First-principles data

formula	space group	system	method	net moment [μB/atom]	measured
PtPd₄CoSi₃ (platinum palladium cobalt silicide)	Pm, No. 6	-	WC	0.09	-
VCo2Sn	Fm-3m	-	r²SCAN	0.75	saturation moment per atom = 0.3 μB (L2_1)
YMn₆Sn₄Ge₂ (yttrium manganese tin germanide)	P6/mmm, No. 191	-	optB86b-vdW	0.93	saturation moment per atom = 0.9846 μB (hexagonal, Ge on 2c, single crystal, 1.8 K, DC magnetization)
TiMnO₂Br₂	-	2D sheet	GGA-PBE	0.83	-
Fe3GaC	Pm-3m	spins ferromagnetic	r²SCAN	1.08	-
W3VS5Se3	P3m1	+3% biaxial strain in the (0001) plane, other dimensions held	rev-vdW-DF2	0.07	-
RbKCrF₅ (rubidium potassium chromium fluoride)	C2/m, No. 12	-	PBE+U	0.00	-
Li₂TaOsO₆ (lithium tantalum osmium oxide)	R3, No. 146	-	GGA-PBEsol	0.25	-
gamma′-Fe₄C	-	-	GGA-PBE	1.63	-
hexagonal iron(II) selenide	P6₃/mmc, No. 194	-1.5% (0001) biaxial strain	GGA-PBE	1.11	-
La2TiNiO6	Fm-3m	-	vdW-DF-cx	0.20	-
MnAlPb intermetallic	P4/nmm, No. 129	constrained to the MnAlGe lattice	DFT-LDA	0.49	-